1. lanthanum copper oxysulfide [P4/nmm]: revPBE+D3 computed least direct gap 1.64 eV [measured: band gap 3.1 eV (ZrCuSiAs type, direct)]
2. orthorhombic germanium(IV) sulfide: HSEsol (remark: it relaxed far from the starting structure) computed least direct gap 3.66 eV
3. cubic titanium(IV) bromide: revPBE+D3 computed least direct gap 2.63 eV
4. fluorite calcium difluoride: revPBE isotropic shear modulus 33.8 GPa, isotropic Young's modulus 87.1 GPa, isotropic Poisson's ratio 0.288, elastic constant C11 142 GPa, elastic constant C12 31.6 GPa, elastic constant C13 31.6 GPa [measured: shear modulus 42.4 GPa (fluorite, 298 K), Young's modulus 98.6 GPa (polycrystal, hot-pressed), Poisson's ratio 0.283 (fluorite, 298 K, Hill average of single-crystal constants, pulse ultrasonic), C11 164 GPa (fluorite, single crystal), C12 46.55 GPa (fluorite, single crystal, 77 K, ultrasonic)]
5. Rh3Th7 [P63mc]: MS2 lattice constant a 9.884 Å, lattice constant c 6.186 Å [measured: a = 10.031, c = 6.287 Å (D102)]
6. MAX-phase CGeV2: optB86b-vdW bulk modulus 189 GPa [measured: bulk modulus 165 GPa (MAX phase)]
7. Au2Tm [I4/mmm]: DFT-LDA volume 19 Å³ per atom [measured: volume 19.69 Å³/atom (diffraction)]
8. B2 caesium auride: rVV10 computed band gap 0.9 eV [measured: optical gap 2.5 eV (strong excitonic absorption threshold, weaker absorption at lower energies, optical absorption)]